Calculated properties

Cs5AgCl4 [I4/mmm, no. 139] by PET-MAD-S 1.6 (machine-learned potential) → lowest ω_opt(Γ) (< 0 if imaginary) 17.32 cm^-1
Hf2WAl3 [R-3m], +3% uniaxial strain along [0001] by r²SCAN (remark: without LO-TO splitting) → highest optical phonon frequency at Γ 501 cm^-1
TiCuAl2 [P4/mmm, no. 123] by EAM (force field) (remark: doubtful: it relaxed to a cell whose proportions differ from the given one's by over 8%) → single-crystal elastic constant C44 47.16 GPa, Poisson's ratio (Hill) 0.303, longitudinal sound velocity v_l (polycrystalline) 5.382 km s⁻¹, v_t (polycrystal) 2.862 km s⁻¹, Debye temperature Θ_D from the average sound velocity 379.4 K
AlZrZnSn [Pmmm, no. 47] by LDA → density of electronic states g(E) within roughly 0.2 eV on either side of the Fermi level 0.472 states/eV per atom, Fermi velocity averaged over the Fermi surface 5.895 10⁵ m/s
MoGeO2 [C2/m, no. 12] by r²SCAN (remark: without LO-TO splitting) → highest optical phonon frequency at Γ 595 cm^-1
ordered Ge0.75Si0.25 [R3m, no. 160], biaxially strained by +2% in the (0001) plane by MACE-MPA-0 (machine-learned potential) → E_strain 8.932 meV atom⁻¹, half-trace of the in-plane stress tensor (compression negative) 3.055 GPa
ZrGa2Ge [I4/mmm] by r²SCAN → density of electronic states g(E) within roughly 0.2 eV on either side of the Fermi level 0.523 states/eV per atom, Fermi velocity averaged over the Fermi surface 5.319 10⁵ m/s, free-carrier plasma energy averaged over all directions 5.711 eV, Drude plasma frequency for light polarized in the basal plane 5.568 eV, ω_p ∥ c 5.987 eV, mean ρ_0 × λ over crystal directions 10.59 10⁻¹⁶ Ω m²
PtB [I41/amd] by r2SCAN+SOC → density of electronic states g(E) within roughly 0.2 eV on either side of the Fermi level 0.462 states/eV per atom
BaCaOSe [P63mc, no. 186] by PBEsol → V/N 27 Å3/atom
Y2PtP [Amm2, no. 38], at the lattice parameters of Ca2PtP by PBEsol → dimensionless electron–phonon coupling λ_el-ph 0.485, average distance an electron travels between collisions at 300 K 3.469 nm
ordered Ge0.125Si0.875 [P-4m2, no. 115] by GFN1-xTB (tight binding) → V/N 22 Å3/atom
Rh2GaGe [Fm-3m, no. 225], at the lattice parameters of Co2GaGe by PBEsol → density of electronic states g(E) within roughly 0.2 eV on either side of the Fermi level 0.808 states/eV per atom, Fermi velocity averaged over the Fermi surface 2.966 10⁵ m/s
Pd9InSb2 [P-3m1, no. 164], at the lattice parameters of Ni9InSb2 by PBEsol → theoretical band gap 0.0 eV
MgZrTiO5 [Cmc21, no. 36] by rigid-ion Morse (force field) → isotropic shear modulus μ (Hill approximation) 74.27 GPa, polycrystalline Young's modulus (Hill) 193.2 GPa, maximum phonon frequency at Γ (simulation cell) 977.4 cm^-1, mixing energy relative to MgTi2O5 and MgZr2O5 in the Cmcm structure 24.35 meV atom⁻¹, Poisson's ratio (Hill) 0.300, longitudinal sound velocity v_l (polycrystalline) 8.096 km s⁻¹
InGaAl3N5 [R3m] by r2SCAN+D3(BJ) → mean electronic dielectric constant ε_∞ 5.074, isotropically averaged refractive index n(λ → ∞) 2.253
HfZrAs2S2 [Imm2, no. 44] by PET-MAD-S 1.6 (machine-learned potential) → V/N 19 Å3/atom
K3Cu2AgC6 [C2/m, no. 12] by PBEsol (remark: doubtful: it relaxed to a cell whose proportions differ from the given one's by over 8%) → bulk modulus 35 GPa
hexagonal digallium trisulfide, biaxially strained by -2% in the (0001) plane by r²SCAN → length of lattice vector a 6.347 Å, unit-cell parameter c 18.26 Å, theoretical density 3.684 g/cm³, strain component in the direction normal to (0001) 0.663 % [experimental value: unstrained Ga2S3 (Cc): density = 3.7 g/cm³; unstrained Ga2S3 (P61): a = 6.385, c = 18.04 Å (diffraction structure determination)]
Mg5InAl [P4/mmm, no. 123] by PBEsol → E_form 0.0 eV atom⁻¹
NaAuBaSe2 [P2/c, no. 13], at the lattice parameters of NaAuPbSe2 by DSH+SOC → theoretical band gap 3.1 eV
K4H2ClBr [P2/m], +3% biaxial strain in the (001) plane by HSE06 (remark: without LO-TO splitting) → highest optical phonon frequency at Γ 570 cm^-1
dilithium peroxide [P42/mnm, no. 136], biaxially strained by -1% in the (001) plane by PET-MAD-S 1.6 (machine-learned potential) → E_strain 0.365 meV atom⁻¹, half-trace of the in-plane stress tensor (compression negative) -0.604 GPa
NbNi3 [Pm-3m] by MS1 → density of electronic states g(E) within roughly 0.2 eV on either side of the Fermi level 1.409 states/eV per atom, Fermi velocity averaged over the Fermi surface 1.686 10⁵ m/s, spin polarization near the Fermi level 64.12 %, largest atomic spin magnetic moment 0.330 μB
Cs2InGaSe4 [C2, no. 5] by LDA (remark: doubtful) → harmonic mean of the directional hole effective masses 0.999 m_e
La2Ir [P-3m1, no. 164] by SOGGA → in-plane ρ_0 × λ (⊥ c) 21.09 10⁻¹⁶ Ω m², c-axis resistivity–mean free path product 20.98 10⁻¹⁶ Ω m²
ScPtAgIn [F-43m, no. 216] by PBEsol → V/N 18 Å3/atom
Ti4N3 [Cmmm, no. 65], -2.25% strain applied along the [010] axis by HSEsol → V/N 10 Å3/atom
Zr2TiMo3N6 [P312, no. 149] by LDA → density of electronic states g(E) within roughly 0.4 eV on either side of the Fermi level 0.352 states/eV per atom
CdZn3TeSSe2 [Amm2] by PBEsol → V/N 24 Å3/atom
CaMgIn2I6 [Pm, no. 6] by r2SCAN+rVV10 → lowest ω_opt(Γ) (< 0 if imaginary) 30.54 cm^-1
MgScIrSn [F-43m, no. 216] by rSCAN → theoretical E_g (direct) 1.153 eV
RhCu3 [P-6m2, no. 187] by PBEsol → Debye temperature Θ_D from the average sound velocity 387.4 K